Crystal & Symmetry & System & observed & Functional & Theoretical band gap [eV] \\
\hline
tetragonal Fr2PtH4 & I4/mmm & - & - & M06-SX & 3.3 \\
chalcopyrite magnesium silicon arsenide & I-42d & +0.75% shear strain between [100] and [001] & unstrained MgSiAs2 (I-42d): band gap 1.83 eV & CAM-B3LYP & 4.5 \\
Ba2Ru2AsPF2 & Imma & +4.5% shear strain between [100] and [001] & - & sX-LDA & 0.0 \\
orthorhombic InWN3 & Pmc21 & +1% biaxial strain in the (001) plane & - & DFT-r2SCAN & 1.2 \\
LaPtPdIn2 & P4/nmm & - & - & TASK & 0.0 \\
tetragonal Zr4RuGa & P4/mcc & - & - & DFT-r2SCAN & 0.0 \\
rhombohedral Cd5SSeTe3 & R3m & R3m order with 29% unlike pairs & - & vdW-DF & 0.2 \\
TaSn2S2Se4 & C2/m & +1.5% shear strain between [010] and [100] & - & HSE06+D3(BJ) & 0.0 \\